First-principles data

Q: What does hybrid DFT (HSE06) give for hexagonal hafnium silicide (HfSi) [P6₃/mmc, hexagonal] (remark: doubtful: it includes the strain energy of another functional's geometry)?
A: The energy relative to the Pnma structure is 707.0 meV/atom.

Task: estimate the rVV10 result for triclinic PbGeCl₂I₂ [P-1, triclinic] (using the SnPbCl₂I₂ cell parameters).
Answer: lowest optical phonon at the zone centre (negative if imaginary) 27.37 cm⁻¹

Q: What does hybrid DFT (HSE06) give for orthorhombic Sn₂V₂CGe₃ [Pmm2, orthorhombic] (using the Sn₂Si₂CGe₃ cell parameters) (remark: doubtful: the cell isn't fully relaxed)?
A: The calculated band gap is 0.00 eV.

Task: estimate the DFT (r2SCAN) result for rhombohedral potassium yttrium iodide (K₃YI₆) [R-3, rhombohedral].
Answer: hole mass (harmonic mean over directions) 0.927 m_e and highest zone-centre vibration of the computed cell 156.8 cm⁻¹

Task: estimate the DFT (r2SCAN) result for orthorhombic molybdenum aluminum oxide (MoAlO₄) [Cmmm, orthorhombic] (using the MoInO₄ cell parameters) (remark: without LO-TO splitting).
Answer: top optical phonon 653 cm⁻¹

Task: estimate the MS1 result for tetragonal BaAg₂SiS₄ [I-42m, tetragonal].
Answer: calculated band gap 1.38 eV
Experiment gives it a band gap of 2.32 eV (powder, diffuse reflectance).

Q: What does DFT (r2SCAN) give for orthorhombic cadmium antimonide (CdSb₂) [Pna2₁, orthorhombic]?
A: The transverse speed of sound in a polycrystal is 1.746 km/s and the elastic Debye temperature is 176.0 K.

Q: What does DFT (r2SCAN) give for Cs4SSe [R-3m] (remark: without LO-TO splitting)?
A: The top optical phonon is 150 cm⁻¹.

Q: What does PET-MAD-S 1.6+D3(BJ) (machine-learned potential) give for trigonal HgAlSF [P3m1, trigonal]?
A: The lowest optical phonon at the zone centre (negative if imaginary) is 21.22 cm⁻¹.

Q: What does DFT (PBEsol) give for fluorite-type CoSi₂ [Fm-3m, cubic] ((001)-plane biaxial strain: +1%)?
A: The resistivity times mean free path, ρλ (in the basal plane) is 9.102 10⁻¹⁶ Ω m², the resistivity times mean free path, ρλ (along c) is 9.607 10⁻¹⁶ Ω m², the energy relative to the unstrained cell is 1.829 meV/atom and the mean in-plane stress, positive in tension is 2.328 GPa.

Task: estimate the DFT (r2SCAN) result for rhombohedral CdSnSeTe [R3m, rhombohedral] (remark: doubtful: it includes the strain energy of another functional's geometry).
Answer: energy of formation -0.35 eV per atom

Task: estimate the WC result for monoclinic Cs-Rb-Ag-Bi compound Cs₃RbAg₂Bi₂ [Pm, monoclinic].
Answer: calculated smallest direct gap 0.692 eV

Task: estimate the MS0 result for cubic Ir-Ag-Cu-Ga compound IrAgCuGa [F-43m, cubic].
Answer: energy of formation -0.05 eV per atom

Task: estimate the hybrid DFT (HSE06) result for monoclinic rubidium potassium indium chloride (RbK₂InCl₄) [P2/m, monoclinic] ((001)-plane biaxial strain: -1.5%).
Answer: calculated band gap 4.31 eV

Q: What does DFT (PBEsol) give for rhombohedral ordered In₀.₇₅Ga₀.₂₅P [R3m, rhombohedral]?
A: The energy of formation is -0.23 eV per atom.

Q: What does DFT-LDA give for tetragonal cesium molybdenum fluoride (Cs₂MoF₅) [P4/mmm, tetragonal] (remark: not the ground state)?
A: The energy of formation is -2.87 eV per atom.